{"compound": "3C-silicon carbide", "system": "+1.6% [110] uniaxial strain", "method": "PET-MAD-S 1.6 (machine-learned potential)", "average κ_L at room temperature [W/(m K)]": 445.6, "average κ_L at room temperature (isotopically pure) [W/(m K)]": 505.2, "experiment": "unstrained SiC (β, F-43m): thermal conductivity 4.9 W/(cm K)"}
{"compound": "BSb", "space_group": "F-43m", "method": "DFT (PBEsol)", "average κ_L at room temperature [W/(m K)]": 356.3, "average κ_L at room temperature (isotopically pure) [W/(m K)]": 604.5}
{"compound": "zinc(II) selenide", "system": "+2% (111) biaxial strain", "method": "PET-OMat-S (machine-learned potential)", "average κ_L at room temperature [W/(m K)]": 12.18, "300 K lattice thermal conductivity (LTC) transverse to the c axis [W/(m K)]": 11.80, "c-axis lattice thermal conductivity at room temperature [W/(m K)]": 12.94, "average κ_L at room temperature (isotopically pure) [W/(m K)]": 12.85, "experiment": "unstrained ZnSe (F-43m): thermal conductivity 18 W/(m K) (polycrystal, CVD); unstrained ZnSe (cubic, F-43m): thermal conductivity 18 W/(m K) (single crystal)"}
{"compound": "rutile zinc difluoride", "system": "+3% (001) biaxial strain", "method": "PET-OMAD-S (machine-learned potential)", "average κ_L at room temperature [W/(m K)]": 5.703, "300 K lattice thermal conductivity (LTC) transverse to the c axis [W/(m K)]": 4.679, "c-axis lattice thermal conductivity at room temperature [W/(m K)]": 7.752, "average κ_L at room temperature (isotopically pure) [W/(m K)]": 5.750}
{"compound": "CaCd2P2", "space_group": "P-3m1, No. 164", "method": "PET-OMAD-S (machine-learned potential)", "average κ_L at room temperature [W/(m K)]": 3.065, "300 K lattice thermal conductivity (LTC) transverse to the c axis [W/(m K)]": 3.280, "c-axis lattice thermal conductivity at room temperature [W/(m K)]": 2.634, "average κ_L at room temperature (isotopically pure) [W/(m K)]": 3.103}
{"compound": "zinc-blende boron phosphide", "space_group": "F-43m, No. 216", "system": "+0.5% [111] uniaxial strain", "method": "PET-OMAD-S (machine-learned potential)", "average κ_L at room temperature [W/(m K)]": 446.4, "300 K lattice thermal conductivity (LTC) transverse to the c axis [W/(m K)]": 444.5, "c-axis lattice thermal conductivity at room temperature [W/(m K)]": 450.2, "average κ_L at room temperature (isotopically pure) [W/(m K)]": 494.4, "experiment": "unstrained BP (F-43m): thermal conductivity 350 W/(m K) (300 K); unstrained BP (cubic, F-43m): thermal conductivity 500 W/(m K) (298 K); unstrained BP (zincblende, F-43m): thermal conductivity 4.6 W/(cm K)"}
{"compound": "calcium cyanamide", "space_group": "R-3m, No. 166", "method": "PET-OMat-S (machine-learned potential)", "average κ_L at room temperature [W/(m K)]": 12.31, "300 K lattice thermal conductivity (LTC) transverse to the c axis [W/(m K)]": 12.41, "c-axis lattice thermal conductivity at room temperature [W/(m K)]": 12.11, "average κ_L at room temperature (isotopically pure) [W/(m K)]": 12.48}
{"compound": "BeTe", "space_group": "F-43m", "method": "DFT (PBEsol)", "average κ_L at room temperature [W/(m K)]": 86.23, "average κ_L at room temperature (isotopically pure) [W/(m K)]": 178.3}
{"compound": "calcite calcium carbonate", "system": "+0.8% (0001) biaxial strain", "method": "PET-OMAD-S (machine-learned potential)", "average κ_L at room temperature [W/(m K)]": 3.156, "300 K lattice thermal conductivity (LTC) transverse to the c axis [W/(m K)]": 3.082, "c-axis lattice thermal conductivity at room temperature [W/(m K)]": 3.305, "average κ_L at room temperature (isotopically pure) [W/(m K)]": 3.170, "experiment": "unstrained CaCO3 (R-3c): thermal conductivity 4.64 W/(m K) (in the basal plane, 273 K); unstrained CaCO3 (calcite, R-3c): thermal conductivity 3.59 W/(m K) (average over directions), thermal conductivity 5.526 W/(m K) (along c)"}
{"compound": "LiBGeO4", "space_group": "I-4, No. 82", "system": "at 3 GPa", "method": "PET-OMAD-S (machine-learned potential)", "average κ_L at room temperature [W/(m K)]": 19.54, "300 K lattice thermal conductivity (LTC) transverse to the c axis [W/(m K)]": 19.53, "c-axis lattice thermal conductivity at room temperature [W/(m K)]": 19.57, "average κ_L at room temperature (isotopically pure) [W/(m K)]": 20.31}
{"compound": "wurtzite AlN", "space_group": "P63mc", "method": "DFT (PBEsol)", "average κ_L at room temperature [W/(m K)]": 309.9, "300 K lattice thermal conductivity (LTC) transverse to the c axis [W/(m K)]": 317.3, "c-axis lattice thermal conductivity at room temperature [W/(m K)]": 295.0, "average κ_L at room temperature (isotopically pure) [W/(m K)]": 310.3, "experiment": "thermal conductivity 170 W/(m K) (packaging ceramic), thermal conductivity 170 W/(m K) (manufacturer's data)"}
{"compound": "Ca2PI", "space_group": "R-3m, No. 166", "system": "-2.4% (11-20) biaxial strain", "method": "PET-OMat-S+D3(BJ) (machine-learned potential)", "average κ_L at room temperature [W/(m K)]": 3.956, "300 K lattice thermal conductivity (LTC) transverse to the c axis [W/(m K)]": 4.443, "c-axis lattice thermal conductivity at room temperature [W/(m K)]": 2.981, "average κ_L at room temperature (isotopically pure) [W/(m K)]": 3.974}
{"compound": "Ga2AlN3", "space_group": "I-4m2, No. 119", "method": "PET-MAD-S 1.6 (machine-learned potential)", "average κ_L at room temperature [W/(m K)]": 119.5, "300 K lattice thermal conductivity (LTC) transverse to the c axis [W/(m K)]": 134.0, "average κ_L at room temperature (isotopically pure) [W/(m K)]": 131.6}
{"compound": "Al2BP3", "space_group": "I-4m2, No. 119", "system": "-1% [100] uniaxial strain", "method": "PET-OMat-S (machine-learned potential)", "average κ_L at room temperature [W/(m K)]": 46.30, "300 K lattice thermal conductivity (LTC) transverse to the c axis [W/(m K)]": 50.66, "average κ_L at room temperature (isotopically pure) [W/(m K)]": 46.66}
{"compound": "indium(III) phosphide", "system": "+1.5% (001) biaxial strain", "method": "PET-OMat-S+D3(BJ) (machine-learned potential)", "average κ_L at room temperature [W/(m K)]": 68.03, "300 K lattice thermal conductivity (LTC) transverse to the c axis [W/(m K)]": 68.40, "c-axis lattice thermal conductivity at room temperature [W/(m K)]": 67.28, "average κ_L at room temperature (isotopically pure) [W/(m K)]": 68.70, "experiment": "InP (F-43m): thermal conductivity 0.68 W/(cm K), or 68 W/(m K) (300 K, n-type); InP (zincblende, F-43m): thermal conductivity 0.67 W/(cm K) (300 K, n-type, 7e15 to 2e17 cm-3, macrocrystalline); unstrained InP (zincblende, F-43m): thermal conductivity 70 W/(m K) (298 K)"}
{"compound": "zinc-blende aluminium phosphide", "method": "PET-OMat-S+D3(BJ) (machine-learned potential)", "average κ_L at room temperature [W/(m K)]": 95.71, "average κ_L at room temperature (isotopically pure) [W/(m K)]": 95.71, "experiment": "thermal conductivity 90 W/(m K) (zincblende, 298 K)"}
{"compound": "Na2HgO2", "space_group": "I4/mmm, No. 139", "system": "at 7.5 GPa", "method": "PET-OMAD-S (machine-learned potential)", "average κ_L at room temperature [W/(m K)]": 11.98, "300 K lattice thermal conductivity (LTC) transverse to the c axis [W/(m K)]": 12.13, "c-axis lattice thermal conductivity at room temperature [W/(m K)]": 11.68, "average κ_L at room temperature (isotopically pure) [W/(m K)]": 12.09}
{"compound": "ScGaN2", "space_group": "R3m", "method": "PET-OMat-S (machine-learned potential)", "average κ_L at room temperature [W/(m K)]": 48.62, "300 K lattice thermal conductivity (LTC) transverse to the c axis [W/(m K)]": 54.84, "c-axis lattice thermal conductivity at room temperature [W/(m K)]": 36.16, "average κ_L at room temperature (isotopically pure) [W/(m K)]": 50.15}
{"compound": "wurtzite MgSe", "space_group": "P63mc", "system": "+1% biaxial strain in the (0001) plane", "method": "PET-OMat-S+D3(BJ) (machine-learned potential)", "average κ_L at room temperature [W/(m K)]": 17.48, "300 K lattice thermal conductivity (LTC) transverse to the c axis [W/(m K)]": 16.50, "c-axis lattice thermal conductivity at room temperature [W/(m K)]": 19.42, "average κ_L at room temperature (isotopically pure) [W/(m K)]": 18.70}
{"compound": "delafossite InCuO2", "space_group": "R-3m, No. 166", "method": "PET-OMat-S (machine-learned potential)", "average κ_L at room temperature [W/(m K)]": 19.17, "300 K lattice thermal conductivity (LTC) transverse to the c axis [W/(m K)]": 15.15, "c-axis lattice thermal conductivity at room temperature [W/(m K)]": 27.21, "average κ_L at room temperature (isotopically pure) [W/(m K)]": 19.55}
{"compound": "Al2SbP", "space_group": "P-4m2", "method": "PET-MAD-S 1.6+D3(BJ) (machine-learned potential)", "average κ_L at room temperature [W/(m K)]": 40.54, "300 K lattice thermal conductivity (LTC) transverse to the c axis [W/(m K)]": 43.01, "c-axis lattice thermal conductivity at room temperature [W/(m K)]": 35.60, "average κ_L at room temperature (isotopically pure) [W/(m K)]": 41.59}
{"compound": "calcium fluoride", "space_group": "Fm-3m, No. 225", "system": "at 4 GPa", "method": "PET-OMat-S (machine-learned potential)", "average κ_L at room temperature [W/(m K)]": 11.10, "average κ_L at room temperature (isotopically pure) [W/(m K)]": 11.16, "experiment": "CaF2 (Fm-3m) at ambient pressure: thermal conductivity 9.7 W/(m K)"}
{"compound": "dolomite-type CdMgC2O6", "space_group": "R-3, No. 148", "method": "PET-MAD-S 1.6 (machine-learned potential)", "average κ_L at room temperature [W/(m K)]": 6.068, "300 K lattice thermal conductivity (LTC) transverse to the c axis [W/(m K)]": 6.258, "c-axis lattice thermal conductivity at room temperature [W/(m K)]": 5.687, "average κ_L at room temperature (isotopically pure) [W/(m K)]": 6.142}
{"compound": "rock-salt SrTe", "space_group": "Fm-3m", "system": "+0.8% biaxial strain in the (001) plane", "method": "PET-OMat-S (machine-learned potential)", "average κ_L at room temperature [W/(m K)]": 7.098, "300 K lattice thermal conductivity (LTC) transverse to the c axis [W/(m K)]": 6.811, "c-axis lattice thermal conductivity at room temperature [W/(m K)]": 7.673, "average κ_L at room temperature (isotopically pure) [W/(m K)]": 7.311}